Calculated properties

Q: What does PBEsol+D3(BJ) give for beta-C2H2O4 (external pressure of 4 GPa)?
A: The calculated lowest direct bandgap is 3.320 eV.

Q: What does WC give for AgGaSeTe (Cc) (at 1.5 GPa)?
A: The calculated lowest direct bandgap is 0.285 eV.

Task: estimate the HSE12 result for SrPbSe2 (R-3m).
Answer: calculated lowest direct bandgap 2.351 eV

Q: What does LDA give for Ca6SnO8 (Fm-3m, no. 225) (external pressure of 4.5 GPa)?
A: The calculated lowest direct bandgap is 3.517 eV.

Task: estimate the HSE06 result for InAl2N3 (P3m1, no. 156) (+0.75% (10-10) biaxial strain).
Answer: calculated lowest direct bandgap 2.051 eV

Q: What does TPSSh give for gahnite (ZnAl2O4) (uniaxially strained by -0.75% along [110])?
A: The calculated lowest direct bandgap is 5.195 eV.

Task: estimate the HISS+SOC result for SnTe (Pnma, no. 62).
Answer: calculated lowest direct bandgap 0.960 eV
When SnTe (rock-salt, Fm-3m) is measured, the band gap is 0.3 eV (0 K, direct).

Task: estimate the GGA-PBEsol result for CdHgS2 (P3m1, no. 156) (biaxially strained by +2.4% in the (0001) plane, cell otherwise fixed) (remark: doubtful: the gap is so narrow that the bands may be crossed or inverted).
Answer: calculated lowest direct bandgap 0.092 eV

Q: What does evGW@r2SCAN give for Cs2PdClBr3 (Amm2)?
A: The calculated lowest direct bandgap is 4.911 eV.

Task: estimate the B1WC result for Cd3S2Se (Pmn2_1, no. 31).
Answer: calculated lowest direct bandgap 1.644 eV

Q: What does DSH give for BaTiV2O8 (P-3m1) (on the lattice of BaHfV2O8)?
A: The calculated lowest direct bandgap is 5.154 eV.

Task: estimate the TASK result for Al3P2As (I-4m2).
Answer: calculated lowest direct bandgap 2.820 eV

Task: estimate the HSE06+D3(BJ) result for YGaSe3 (P3m1, no. 156).
Answer: calculated lowest direct bandgap 1.067 eV

Q: What does HSE06 give for CdZnTe2 (Pmn2_1, no. 31)?
A: The calculated lowest direct bandgap is 1.764 eV.

Q: What does r²SCAN give for CuGa3P2S2 (P-4m2, no. 115) (at the lattice parameters of CuIn3P2S2) (remark: doubtful: the gap is so narrow that the bands may be crossed or inverted)?
A: The calculated lowest direct bandgap is 0.018 eV.

Task: estimate the optB88-vdW result for ZnSe (R3m, no. 160) (at the lattice parameters of ZnS).
Answer: calculated lowest direct bandgap 1.902 eV
When unstrained ZnSe (F-43m) is measured, the band gap is 2.67 eV (300 K, direct).

Task: estimate the GGA-PBEsol result for Mg2Cd3S5 (R3m, no. 160) (-0.75% (0001) biaxial strain).
Answer: calculated lowest direct bandgap 1.582 eV

Task: estimate the B1WC result for Ba3Ti2O7 (Fmm2) (at 7.5 GPa).
Answer: calculated lowest direct bandgap 3.322 eV

Task: estimate the r²SCAN result for Li2MgCdSb2 (P-4m2, no. 115).
Answer: calculated lowest direct bandgap 1.403 eV

Task: estimate the GGA-PBEsol result for Li4CuNI2 (Immm, no. 71).
Answer: calculated lowest direct bandgap 1.092 eV

Q: What does HSE06 give for CaTiF6 (Fm-3m, no. 225)?
A: The calculated lowest direct bandgap is 7.048 eV.

Q: What does HSE06 give for ZnC2N2S2 (C2/m, no. 12)?
A: The calculated lowest direct bandgap is 4.648 eV and the mh* (harmonic average over directions) is 0.927 m₀.

Task: estimate the HSE06+D3(BJ) result for ilmenite-type MgGeO3.
Answer: calculated lowest direct bandgap 5.739 eV
As measured, MgGeO3 (Pbca) has an optical gap of 5.68 eV (polycrystal, 295 K, diffuse reflectance).

Task: estimate the GGA-PBEsol result for TiGeO4 (I-4m2, no. 119).
Answer: calculated lowest direct bandgap 2.633 eV